Simulation summary

Crystal; Space group; System; Functional; Remark; Result; measured
MgCdSSe; P3m1; (11-20) surface, 6.2 Å film; PBEsol; -; calculated E_g^dir 2.316 eV; -
monoclinic Cd4MgSTe4 (010); #8; 4.6 Å slab; LDA; doubtful: it includes the strain energy of another functional's geometry; γ_surf 0.36 J m⁻²; -
trigonal Al2Co; #164; -; SevenNet-l3i5 (machine-learned potential); -; heat of formation -0.22 eV atom⁻¹; -
trigonal AlGa2N3 (11-20); #156; 7.9 Å slab; LDA; -; EA 4.05 eV; -
trigonal ZrSSe; #164; two-dimensional crystal, 1L; HSE06; doubtful; EA 4.98 eV; -
Sb2Se3; Pnma; sheet, 1 layer; PBEsol+D3; doubtful; electron effective mass m* 0.17 m_0; -
rhombohedral BiAuAsBr; #160; two-dimensional crystal, 3L; PBE+D3(BJ); -; DOS within ~0.2 eV of E_F 0.154 states/eV per atom; -
orthorhombic Co2MoB4; #71; -; PBE; -; cell volume per atom 8.2 Å^3/atom; volume = 8.34 Å³/atom (diffraction)